DFT results

Q: What does r²SCAN+D3(BJ) give for monoclinic W$_2$Re$_3$S$_6$Se$_4$ (Cm) (at 4 GPa)?
A: The calculated energy band gap is 0.00 eV.

Q: What does HSE06+D3(BJ) give for triclinic C$_9$H$_5$F$_3$MoO$_3$ (P1) (at 2 GPa)?
A: The calculated energy band gap is 4.23 eV.

Task: estimate the HSE06+D3(BJ) result for monoclinic Ga$_4$TeS$_3$ (C2/m) (P1 order with 44% unlike pairs).
Answer: calculated energy band gap 1.88 eV

Task: estimate the PBEsol result for NaVS2 (R3m) (-2% uniaxial strain along [11-20]) (remark: not the ground state).
Answer: calculated energy band gap 0.00 eV

Task: estimate the HSE06 result for tetragonal copper(II) hexafluorozirconate (CuZrF$_6$) (I4/m) (remark: doubtful: the cells may differ in a second way, such as a distortion that only some of them made, so their differences needn't come from the stated change).
Answer: calculated energy band gap 3.73 eV

Q: What does PBE0 give for orthorhombic Sn$_4$S$_3$Se (Amm2)?
A: The calculated energy band gap is 1.20 eV.
As measured, SnS0.75Se0.25 (alloy, orthorhombic, Pnma) has a smallest direct gap of 1.2 eV (film, UV-Vis transmission).

Task: estimate the revM11 result for monoclinic Cu$_4$ZrSnTe$_6$ (Cm).
Answer: calculated energy band gap 4.54 eV

Q: What does SCAN+rVV10 give for cubic LiTiIrSi (F$\bar{4}$3m)?
A: The calculated energy band gap is 1.21 eV.